First-principles data

Compound  Space group  System  Method  Result  observed
Sr$_3$MnVO$_7$  Amm2  -  PBE+U  cell parameter a 5.564 Å; b-axis lattice constant 5.563 Å; unit-cell parameter c 20.14 Å  -
Ge2Ga2Te5  P-3m1  +0.8% biaxial strain in the (0001) plane  rev-vdW-DF2  cell parameter a 4.164 Å; unit-cell parameter c 16.35 Å; mass per unit volume 6.241 g cm⁻³; mean nearest-neighbour distance 2.852 Å; minimum first-shell distance around Ge 2.911 Å; longest Ge bond length in the first coordination shell 2.981 Å  -
TiRuO4  P-421m  -  r2SCAN  cell parameter a 4.611 Å; unit-cell parameter c 5.912 Å; mass per unit volume 5.626 g cm⁻³; mean nearest-neighbour distance 1.932 Å; minimum first-shell distance around Ru 1.933 Å; longest Ru bond length in the first coordination shell 2.018 Å  -
In$_3$P$_2$As  P3m1  -  PBEsol  cell parameter a 4.206 Å; unit-cell parameter c 10.30 Å; mass per unit volume 5.065 g cm⁻³; mean nearest-neighbour distance 2.559 Å  -
LuNi$_5$  P6/mmm  -  PBE  cell parameter a 4.839 Å; unit-cell parameter c 3.957 Å; mass per unit volume 9.694 g cm⁻³; mean nearest-neighbour distance 2.483 Å; minimum first-shell distance around Ni 2.420 Å; longest Ni bond length in the first coordination shell 2.422 Å  a = 4.834, c = 3.969 Å (diffraction)
Sr$_2$RuNbO$_6$  I4/m  +1.6% equibiaxial strain in (001)  PBEsol  cell parameter a 5.666 Å; unit-cell parameter c 7.869 Å; mass per unit volume 6.117 g cm⁻³; mean nearest-neighbour distance 2.122 Å; minimum first-shell distance around Ru 1.977 Å; longest Ru bond length in the first coordination shell 2.022 Å  -
SnZrNb2S8  P3m1  -1.6% biaxial strain in the (0001) plane  PBE+D3(BJ)  cell parameter a 3.438 Å; unit-cell parameter c 23.11 Å; mass per unit volume 4.577 g cm⁻³; mean nearest-neighbour distance 2.505 Å; minimum first-shell distance around Zr 2.519 Å; longest Zr bond length in the first coordination shell 2.521 Å  -
AgInSn2  P-6m2  -1% uniaxial strain along [11-20]  r2SCAN  cell parameter a 4.484 Å; unit-cell parameter c 12.08 Å; mass per unit volume 7.332 g cm⁻³; mean nearest-neighbour distance 2.902 Å; minimum first-shell distance around In 2.970 Å; longest In bond length in the first coordination shell 3.338 Å  -